DFT results

According to PBE, Y₂FeCo₃ [P6₃/mmc, #194] has a volume of 15.7 Å³/atom.
At the r2SCAN level, Eu3As2O6 [R-3m] shows a volume of 15.3 Å³/atom.
At the r2SCAN+rVV10 level, KTaN₂ [P2₁2₁2₁, #19] shows a formation energy of -1.14 eV/atom.
According to r2SCAN+D4, HgCl2 [Pnma] has a density of 5.53 g/cm³ and an energy above competing phases of -97 meV/atom. Measurements on it find a density of 5.43 g/cm³.
According to HSE06, BaGeTeO₆ [P312, #149] has a calculated band gap of 5.03 eV.
According to r2SCAN, Li₂CoW₂O₈ [P1̄, #2] has a volume of 10.4 Å³/atom. Experiment gives Li2CoW2O8 (P-1) a volume of 10.49 Å³/atom (diffraction).
According to r2SCAN+U, Mn₂CrF₆ [P2₁/c, #14] has a net magnetic moment of 0.00 μB/atom.
According to r2SCAN, BaLaMn₂O₆ [P4/mmm, #123] has a net magnetic moment of 0.70 μB/atom. In experiments on it, the saturation moment per atom is 0.6 μB (A-site ordered perovskite, tetragonal, in 5 T field, magnetization).
According to HSE06, BaNiP₂ [Pmma, #51] has a calculated band gap of 0.96 eV.
At the PBE level, tetragonal YOCl [P4/nmm, #129] shows a formation energy of -3.09 eV/atom. Experimentally, it has a formation enthalpy of -1005 kJ/mol, or -3.472 eV/atom (powder, 298 K, solution calorimetry in 4 N HCl).
At the HSE06 level, Rb₃NbTe₄ [I4̄3m, #217] shows a calculated band gap of 1.74 eV.
According to r2SCAN+rVV10, Hf₃Se₂S₄ [C2/m, #12] has a volume of 23.5 Å³/atom.
At the GW (G₀W₀@HSE06) level, anti-K2NiF4-type Ba₄Bi₂O shows a calculated band gap of 1.52 eV.
According to r2SCAN, Heusler ScNi₂Al has a formation energy of -0.62 eV/atom.
At the r2SCAN level, Pt₂MnAl [P4/mmm, #123] shows a net magnetic moment of 0.00 μB/atom.
At the r2SCANh level, Ba₃PoO₆ [P2₁/c, #14] shows a calculated least direct gap of 3.37 eV and a density of 6.64 g/cm³.